{"compound": "Ti3ZrRu4", "space_group": "Pmmm, #47", "method": "PET-MAD-S 1.6 (machine-learned potential)", "volume per atom [A^3/atom]": 15}
{"compound": "FeCoSi2", "space_group": "P4/mmm, #123", "method": "r2SCAN meta-GGA", "volume per atom [A^3/atom]": 10}
{"compound": "Ir3PtGa4", "space_group": "P4/mmm, #123", "method": "vdW-DF2", "volume per atom [A^3/atom]": 16}
{"compound": "InAlP2", "space_group": "I-42d, #122", "method": "rVV10", "volume per atom [A^3/atom]": 24}
{"compound": "Ta4Au", "space_group": "I4/m, #87", "method": "DFT-LDA", "volume per atom [A^3/atom]": 17}
{"compound": "TaW2Nb", "space_group": "Pm, #6", "method": "optB86b-vdW", "volume per atom [A^3/atom]": 17}
{"compound": "CuAlSeS", "space_group": "Cc", "method": "SevenNet-0 (machine-learned potential)", "volume per atom [A^3/atom]": 20}
{"compound": "rutile tin dioxide", "space_group": "P4_2/mnm, #136", "system": "(100) plane strained biaxially by +2%", "expt.": "unstrained SnO2 (P42/mnm): volume 11.92 Å³/atom (diffraction)", "method": "DFT-LDA", "volume per atom [A^3/atom]": 12}
{"compound": "BeCd2ZnTe4", "space_group": "R3m, #160", "system": "(0001) plane strained biaxially by +1%", "method": "MS0", "volume per atom [A^3/atom]": 30}
{"compound": "CsLiI2", "space_group": "P4/nmm", "system": "+1.5% uniaxial strain along [001]", "method": "PET-OMat-S (machine-learned potential)", "volume per atom [A^3/atom]": 44}
{"compound": "Sc2GeSe", "space_group": "R-3m", "method": "HSE06 hybrid DFT", "volume per atom [A^3/atom]": 21}
{"compound": "Cd3BiI3", "space_group": "Pm, #6", "method": "HSE12s", "volume per atom [A^3/atom]": 44}
{"compound": "Mg2CdZnO4", "space_group": "P-4m2, #115", "system": "at 2 GPa", "method": "DFT (PBEsol)", "volume per atom [A^3/atom]": 13}
{"compound": "A-lanthanum oxide", "expt.": "La2O3 (Ia-3): volume 18.62 Å³/atom (diffraction)", "method": "PET-MAD-S 1.6+D3(BJ) (machine-learned potential)", "volume per atom [A^3/atom]": 16}
{"compound": "Al2PN", "space_group": "P4/mmm", "method": "PET-OMAD-S (machine-learned potential)", "volume per atom [A^3/atom]": 12}
{"compound": "W3Al4", "space_group": "I4/mmm, #139", "method": "r2SCAN meta-GGA", "volume per atom [A^3/atom]": 15}
{"compound": "GeSb2Se2Te2", "space_group": "R-3m, #166", "system": "(10-10) plane strained biaxially by +2%", "method": "HSE06 hybrid DFT", "volume per atom [A^3/atom]": 28}
{"compound": "In2Ga2AsSb3", "space_group": "Cm", "system": "at 3 GPa", "method": "PET-MAD-S 1.6 (machine-learned potential)", "volume per atom [A^3/atom]": 29}
{"compound": "AgMg2AlTe4", "space_group": "I-42m, #121", "system": "at 1.5 GPa", "method": "r2SCAN+rVV10", "volume per atom [A^3/atom]": 31}
{"compound": "Hf2TiPt9", "space_group": "P-3m1, #164", "system": "(0001) plane strained biaxially by -2.25%", "method": "r2SCAN+rVV10", "volume per atom [A^3/atom]": 15}
{"compound": "BaLa2TiO6", "space_group": "C2/m", "method": "r2SCAN meta-GGA", "volume per atom [A^3/atom]": 16}
{"compound": "Ag2InSnSb2", "space_group": "R3m", "system": "-0.75% uniaxial strain along [0001]", "method": "PET-OMat-S (machine-learned potential)", "volume per atom [A^3/atom]": 26}
{"compound": "Al3BP4", "space_group": "Pmm2, #25", "method": "PET-OMAD-S (machine-learned potential)", "volume per atom [A^3/atom]": 18}
{"compound": "eta-Ti3N2", "system": "at 20 GPa", "method": "HSE06 hybrid DFT", "volume per atom [A^3/atom]": 10}